Calculations on Sb2S2Se [R-3m] with PET-OMat-S+D3(BJ) (machine-learned potential) (remark: without LO-TO splitting) yield a highest-frequency Γ mode without LO–TO splitting of 278 cm⁻¹. With DFT-PBEsol, we obtain for AgCu2PSe4 [I-42m] (remark: without LO-TO splitting) a highest-frequency Γ mode without LO–TO splitting of 357 cm⁻¹. Calculations on TaPd6Al [P4/mmm] with MACE-MPA-0 (machine-learned potential) (remark: without LO-TO splitting) yield a highest-frequency Γ mode without LO–TO splitting of 230 cm⁻¹. Calculations on CaF2-type NiSi2 (under biaxial strain of -1% in the (001) plane) with hybrid DFT (HSE06) (remark: without LO-TO splitting) yield a highest-frequency Γ mode without LO–TO splitting of 347 cm⁻¹. With r2SCAN+D3(BJ), we obtain for BiSI [P21/m] (remark: without LO-TO splitting) a highest-frequency Γ mode without LO–TO splitting of 255 cm⁻¹. Experimentally, BiSI (Pnma) has a highest zone-centre phonon of 284 cm⁻¹ (film, Raman). Calculations on Hg4MgSTe4 [I-4m2] (pressurized to 4.5 GPa) with DFT-PBEsol (remark: without LO-TO splitting) yield a highest-frequency Γ mode without LO–TO splitting of 296 cm⁻¹. Calculations on Ta2SnS4Se2 [C2/m] with rVV10 (remark: without LO-TO splitting) yield a highest-frequency Γ mode without LO–TO splitting of 353 cm⁻¹. With DFT-PBEsol, we obtain for scheelite-type VYO4 [I41/a] (+2% [001] uniaxial strain, lateral dimensions fixed) (remark: without LO-TO splitting) a highest-frequency Γ mode without LO–TO splitting of 824 cm⁻¹. Experiment gives unstrained VYO4 (I41/a) a highest zone-centre phonon of 829.4 cm⁻¹ (Raman scattering). Calculations on α-quartz SiO2 [P3221] (pressurized to 12 GPa) with DFT-PBEsol (remark: without LO-TO splitting) yield a highest-frequency Γ mode without LO–TO splitting of 1120 cm⁻¹. As measured, SiO2 (P3221) at ambient pressure has a highest zone-centre phonon of 1157 cm⁻¹ (1.5 K, infrared reflectivity fit). Calculations on NbTaAl10 [P312] with DFT-PBEsol (remark: without LO-TO splitting) yield a highest-frequency Γ mode without LO–TO splitting of 375 cm⁻¹. With rVV10, we obtain for 3R-InSe (remark: without LO-TO splitting) a highest-frequency Γ mode without LO–TO splitting of 211 cm⁻¹. Experiment gives it a highest zone-centre phonon of 227 cm⁻¹ (gamma (layered), Raman). Calculations on Sn3AgBa [I4mm] with PET-OMat-S (machine-learned potential) (remark: without LO-TO splitting) yield a highest-frequency Γ mode without LO–TO splitting of 154 cm⁻¹.